crystal	space group	functional	remark	formation energy per atom [eV atom⁻¹]	observed
Y2SnS	R-3m	WC	-	-1.44	-
γ-TiAl	P4/mmm	r²SCAN	-	-0.45	formation enthalpy -72.7 kJ/mol
BaY3Pd	Pm-3m	WC	-	-0.21	-
LuGaO3	Imma	LAK	doubtful: it includes the strain energy of another functional's geometry	-2.95	-
Cd3ZnS2Te2	R3m	PET-OMAD-S (machine-learned potential)	-	-0.49	-
Ge4AsP3Se4	P1	r²SCAN	doubtful: it includes the strain energy of another functional's geometry	-0.12	-
NbNi2Cu	I4/mmm	MACE-MPA-0 (machine-learned potential)	-	-0.16	-
Ga5Sn	Cmmm	PET-OMAD-S (machine-learned potential)	-	0.04	-
ZrRuGa	P-62m	PBEsol	-	-0.65	-
In6P3As2Sb	P-4m2	PBEsol+D3	doubtful: it includes the strain energy of another functional's geometry	-0.16	-
SrPt3P	P4mm	PET-MAD-S 1.6 (machine-learned potential)	-	-0.95	-
LiPtIn2	Fm-3m	PET-OMAD-S (machine-learned potential)	-	-0.52	-